Simulation summary

Formula  Space group  Method  Bulk modulus [GPa]  experiment
trigonal AgScSe2  #156  r2SCAN+rVV10  66  -
orthorhombic ThAl4Si2  #65  r2SCAN+rVV10  102  -
rhombohedral Ca4IrO6  #167  r2SCAN+rVV10  125  -
triclinic Ca35PdN12Te18  #1  DFT-r2SCAN  49  -
triclinic Ag16Cu8RhP7Se32  #1  DFT-r2SCAN  40  -
LiGaSi2O6 clinopyroxene  #15  DFT-r2SCAN  130  -
MnCo7  Im-3m  DFT-r2SCAN  192  -
monoclinic Sm2OSe2  #14  r2SCAN+rVV10  86  -
monoclinic Cu5Sn2Te7  #5  DFT-r2SCAN  54  -
monoclinic SnV3O9  #9  r2SCAN+U  40  -
hexagonal Ta16C8SbAs7  #187  DFT-r2SCAN  227  -
monoclinic ZrTiTe4  #10  r2SCAN+rVV10  29  -
orthorhombic ThSn2  #63  DFT-r2SCAN  76  -
orthorhombic strontium diazide  #70  DFT-r2SCAN  42  bulk modulus = 49.1 GPa
orthorhombic V3W2O12  #60  DFT-r2SCAN  90  -
tetragonal LaMg4Ni2  #136  DFT-r2SCAN  56  -